Computed values

According to GGA-PBEsol, WC-type molybdenum monocarbide (at 20 GPa) has a cell length a of 2.840 Å, a unit-cell parameter c of 2.770 Å, a mass per unit volume of 9.267 g cm⁻³, a ⟨d<sub>NN</sub>⟩ of 2.146 Å, a d<sub>min</sub>(C–first shell) of 2.146 Å and a longest C–X distance (X = first-shell neighbor) of 2.146 Å. When MoC (γ, Bh, P-6m2) at ambient pressure is measured, a = 2.91, c = 2.82 Å. When MoC (γ, hexagonal, P-6m2) at ambient pressure is measured, the density is 8.65 g/cm³.

According to GGA-PBEsol, WC-type niobium nitride has a cell length a of 2.935 Å, a unit-cell parameter c of 2.857 Å, a mass per unit volume of 8.331 g cm⁻³ and a ⟨d<sub>NN</sub>⟩ of 2.216 Å. As measured, it has a = 2.95, c = 2.772 Å (WC type, N-deficient, NbN0.80-NbN0.90). As measured, NbN (hexagonal) has a density of 8.4 g/cm³.

According to GGA-PBEsol, antifluorite sodium oxide (at 10 GPa) has a cell length a of 5.273 Å, a mass per unit volume of 2.808 g cm⁻³, a ⟨d<sub>NN</sub>⟩ of 2.283 Å, a d<sub>min</sub>(Na–first shell) of 2.283 Å, a longest Na–X distance (X = first-shell neighbor) of 2.283 Å and a ΔV/V of -13.78 %. In the lab, Na2O (Fm-3m) at ambient pressure shows a density of 2.395 g/cm³. In the lab, Na2O (fluorite, Fm-3m) at ambient pressure shows a = 5.55 Å (X-ray diffraction).

At the GGA-PBEsol level, chalcopyrite NaPN<sub>2</sub> [I-42d] (+4.5% biaxial strain in the (001) plane) shows a cell length a of 5.198 Å, a unit-cell parameter c of 6.672 Å, a mass per unit volume of 3.020 g cm⁻³, a ⟨d<sub>NN</sub>⟩ of 1.875 Å, a d<sub>min</sub>(P–first shell) of 1.663 Å and a longest P–X distance (X = first-shell neighbor) of 1.663 Å. In the lab, unstrained NaPN2 (I-42d) shows a = 4.972, c = 6.976 Å (quoted from Landskron et al.).